Calculated properties

Calculations on Ca4GdO(BO3)3 (Cm) with HSE06+D3 yield a computed direct gap Eg^dir of 6.30 eV. With LAK, we obtain for YK₃F₆ (No. 14) a computed direct gap Eg^dir of 7.23 eV. Calculations on Cu (No. 225) with PBE yield an elastic stiffness coefficient c33 of 177 GPa, an elastic stiffness coefficient c44 of 79.1 GPa and an elastic stiffness coefficient c66 of 79.1 GPa. In experiments on it, the C44 is 75 GPa (single crystal, 300 K) and the C66 is 75.2 GPa (single crystal). With PET-OMATPES (a learned potential that was trained on r2SCAN), at its own relaxed structure and not DFT's, we obtain for C15 Co₂Hf (No. 227) a formation energy per atom of -0.3 eV per atom. In experiments on Co2Hf (Fd-3m), the formation enthalpy is -118.2 kJ/mol (298 K, direct synthesis calorimetry). Calculations on NbF₅ (No. 12) with B3LYP (remark: it relaxed far from the starting structure) yield an average volume per atom of 26 Å3/atom. Experiment gives it a volume of 14.72 Å³/atom (diffraction). Calculations on Cs₂SO₄ (No. 62) with r2SCAN+rVV10 (remark: the highest polar mode's) yield a νTO(Γ) of 1136 cm⁻¹. Calculations on TaTlS₃ (No. 62) with PBEsol yield a computed band gap of 0.2 eV. When it is measured, the optical gap is 0.78 eV (at an unstated temperature). With HSE06+D3, we obtain for C15 CaAl2 (Fd-3m) an a-axis lattice constant of 7.866 Å. In the lab, CaAl2 (Fd-3m) shows a = 8.038 Å (Cu2Mg type). With vdW-DF-cx, we obtain for A15 V₃Si (No. 223) an average volume per atom of 13 Å3/atom. In experiments on it, the volume is 13.15 Å³/atom (diffraction). With r2SCAN, we obtain for tetragonal spinel NbZnLiO₄ a formation energy per atom of -2.5 eV per atom. With r2SCAN, we obtain for RbScSe₂O₆ (No. 186) an a-axis lattice constant of 5.622 Å and a c of 12.263 Å. When it is measured, a = 5.593, c = 12.233 Å (298 K, diffraction). With r2SCAN, we obtain for zinc-blende CuCl a formation energy per atom of -0.6 eV per atom. Experimentally, it has a formation enthalpy of -135 kJ/mol (cubic). Calculations on K2AgIn3Se6 (C2/c) with PBE0 yield an average volume per atom of 31 Å3/atom. Experiment gives it a volume of 29.69 Å³/atom (293 K, diffraction). With BLYP, we obtain for orthorhombic ZnSb (Pbca) an isotropic modulus of rigidity of 23.5 GPa, a polycrystalline Young's modulus E of 57.7 GPa, a ν_iso of 0.227, an elastic stiffness coefficient c11 of 55.6 GPa, an elastic stiffness coefficient c12 of 22.0 GPa and an elastic stiffness coefficient c13 of 22.7 GPa. In experiments on it, the shear modulus is 32.2 GPa (at 300 K, from ultrasonic elastic constants), the Young's modulus is 80.6 GPa (single crystal, 300 K, Hill average of ultrasonic elastic constants) and the Poisson's ratio is 0.253 (single crystal, 300 K, Hill average of ultrasonic elastic constants). Calculations on Ga₃Nd₃Ge₂O₁₀S₃ (No. 190) (on the r2SCAN structure) with LC-ωPBE (remark: 4f levels left out) yield a computed band gap of 9.9 eV. With r2SCAN+D4, we obtain for Na2In2GeSe6 (Cc) an a-axis lattice constant of 12.830 Å, a cell parameter along the b axis of 8.092 Å, a c of 12.846 Å and a lattice angle β of 108.74 degrees. Calculations on Ti₃SiC₂ MAX phase with vdW-DF2 yield a formation energy per atom of -0.7 eV per atom. Calculations on MnPS₃ (No. 12) with AM05 (remark: it relaxed far from the starting structure; in its own antiferromagnetic order) yield a total magnetic moment per atom of 0.0 μB/atom. With vdW-DF3-opt2, we obtain for hexagonal close-packed Tc an a-axis lattice constant of 2.739 Å and a c of 4.380 Å. Experimentally, it has a = 2.74, c = 4.398 Å (hcp, 298 K). Calculations on A15 IrTi₃ with BLYP yield a formation energy per atom of -0.6 eV per atom. Calculations on α-IrNa₂O₃ with rVV10 (remark: the same as without the splitting, since it is a metal in rVV10) yield a maximum phonon frequency at Γ with the non-analytical term correction of 511 cm⁻¹. With PBE0, we obtain for GdSi (No. 62) a formation energy per atom of -0.8 eV per atom. Calculations on InHfPd₂ (No. 225) with HSE06+D3 yield a total magnetic moment per atom of 0.0 μB/atom. With r2SCAN, we obtain for SnCdTl₂Se₄ (No. 121) a c of 6.935 Å. Measurements on it find a = 8.049, c = 6.857 Å (polycrystal, powder X-ray diffraction).